DFT results

Crystal & Space group & Case & Theory & Remark & Calculated energy band gap [eV] & experimental value \\
\hline
MgTi2Ni3 & P4/mmm & - & GGA-PBEsol & - & 0.0 & - \\
BaPd$_{4}$Ge$_{4}$ & I4/m, No. 87 & - & r²SCAN-L & - & 0.0 & - \\
Mg$_{3}$Ga (111) surface & Pm-3m, No. 221 & 12.4 Å film & v2-sregTM & - & 0.0 & - \\
Y$_{3}$Sc$_{2}$ (11-20) surface & R-3m, No. 166 & 5.1 Å film & HSEsol & - & 0.0 & - \\
perovskite calcium ruthenium trioxide (001) surface & - & 5.3 Å film & HSEsol & doubtful & 0.6 & bulk CaRuO3 (Pnma): band gap 0 eV (a metal, no gap) \\
Mg$_{2}$MnBr$_{6}$ & P-31m, No. 162 & - & LAK & - & 3.5 & - \\
YbFe$_{4}$Ge$_{2}$ (100) surface & P4$_{2}$/mnm, No. 136 & 3.5 Å film & HSE & - & 0.0 & - \\
Zr$_{2}$CuZn$_{6}$ & P-3m1, No. 164 & - & HSEsol+SOC & - & 0.0 & - \\
Pb2HgS2I2 & C2/m & - & HISS & - & 3.3 & - \\
ZrGaSe (100) surface & P4/nmm, No. 129 & 5.5 Å film & HISS & - & 0.0 & - \\
InGa$_{2}$Al$_{3}$P$_{6}$ (100) surface & C2, No. 5 & 17.6 Å film & MS-PBEl & - & 1.5 & - \\
Fe$_{10}$Si & C2/m, No. 12 & - & HSE & - & 0.0 & - \\